Calculated properties

We ran LDA on Zr6ScGa2C3 (space group C2/m) and found that its calculated E_gap is 0.00 eV. When alpha-Ti₃C₂Si is calculated with HSE06, the calculated E_gap is 0.00 eV. In the lab, it shows a band gap of 0 eV (a metal, no gap). When Ge₂SiC (space group R3m, No. 160) is calculated with HSE06, the calculated E_gap is 0.00 eV. When cadmium aluminum sulfide (CdAl₂S₄) (space group P4̄2m, No. 111) is calculated with mTASK, the calculated E_gap is 4.25 eV. As measured, CdAl2S4 (tetragonal, I-4) has a band gap of 4.2 eV (approximate). When Pb₃Cd₂S₂Te₃ (space group R3m, No. 160) is calculated with HSE06, the calculated E_gap is 0.68 eV. We ran HSE06 on PbRb₄P₂ (space group R3̄m, No. 166) and found that its calculated E_gap is 0.00 eV. When Zn2InSb2 (space group P-3m1) is calculated with HSE06, the calculated E_gap is 0.00 eV. We ran PBE0 on LiCaCoH6 (space group F-43m) (-1% biaxial strain in the (110) plane) and found that its calculated E_gap is 5.16 eV. We ran WC on MnCaF₆ (space group R3̄, No. 148) (+0.5% biaxial strain in the (0001) plane) and found that its calculated E_gap is 2.44 eV. We ran DD-RSH-CAM on MgCN2 (space group P63/mmc) (at 3 GPa) and found that its calculated E_gap is 6.42 eV. We ran HSE06 on Cs₄H₂ClBr (space group P2/m, No. 10) (at 6 GPa) and found that its calculated E_gap is 3.89 eV. When AuK₃Se₂ (space group R3̄c, No. 167) is calculated with HSE06, the calculated E_gap is 3.08 eV. When Ba2InTaO6 (space group Fm-3m) is calculated with MN15-L, the calculated E_gap is 5.00 eV. We ran HSE06 on Ga4B3P7 (space group R3m) and found that its calculated E_gap is 1.34 eV. We ran LDA on Si₂ClF₅ (space group I4mm, No. 107) (remark: doubtful: it relaxed to a cell whose proportions differ from the given one's by over 8%) and found that its calculated E_gap is 3.49 eV. When Sn₃Ti₂S₁₀ (space group P3̄m1, No. 164) is calculated with HISS, the calculated E_gap is 1.64 eV. When ordered Pd₄Te₀.₅S₀.₅ (space group P4̄, No. 81) (-0.8% biaxial strain in the (001) plane) is calculated with rMS-RPBEl, the calculated E_gap is 0.00 eV. When SnPb₂BaTe₄ (space group P4/mmm, No. 123) is calculated with r²SCAN+rVV10, the calculated E_gap is 0.82 eV. When Bi₂MgO₄ (space group C2/m, No. 12) is calculated with HSE06, the calculated E_gap is 3.23 eV. When LaPbSbO6 (space group P312) (-1% biaxial strain in the (11-20) plane) is calculated with PBEsol+D3, the calculated E_gap is 2.25 eV. We ran HSE06 on RhKS₂ (space group P3̄m1, No. 164) and found that its calculated E_gap is 2.29 eV. We ran rev-vdW-DF2 on magnesium pyrovanadate (Mg₂V₂O₇) (space group P1̄, No. 2) (-2% biaxial strain in the (010) plane) and found that its calculated E_gap is 2.71 eV. When CdSiAsP (space group I2₁2₁2₁, No. 24) (on the lattice of ZnSiAsP) is calculated with HSE06, the calculated E_gap is 1.95 eV. We ran mBJ on Ga₃P₂Sb (space group I4̄m2, No. 119) (+0.8% biaxial strain in the (001) plane) and found that its calculated E_gap is 1.25 eV. In the lab, Ga3P2Sb (alloy, F-43m) shows a band gap of 1.7 eV (film, spectroscopic ellipsometry). We ran r2SCAN on PtSe (space group P4₂/mmc, No. 131) and found that its calculated E_gap is 0.20 eV. When LuMg₂As₂ (space group P3̄m1, No. 164) is calculated with HSE06, the calculated E_gap is 0.00 eV. We ran PBEsol on AlW₂ (space group I4/mmm, No. 139) and found that its calculated E_gap is 0.00 eV. We ran r²SCAN+D3(BJ) on AlGaBAs₃ (space group P3m1, No. 156) (at 2.5 GPa) and found that its calculated E_gap is 0.65 eV. When Zn₃CdSTe₃ (space group R3m, No. 160) is calculated with r²SCAN+D3(BJ)-ATM, the calculated E_gap is 1.36 eV. We ran HISS on Sr₂Ge₃Al₅ (space group P4̄m2, No. 115) and found that its calculated E_gap is 0.00 eV. We ran HSE06 on Ag₂CuC₃N₃S₃ (space group Cm, No. 8) and found that its calculated E_gap is 3.27 eV. When Sr₃Na₃AsSb₂ (space group P6̄2m, No. 189) is calculated with HSE06, the calculated E_gap is 1.61 eV.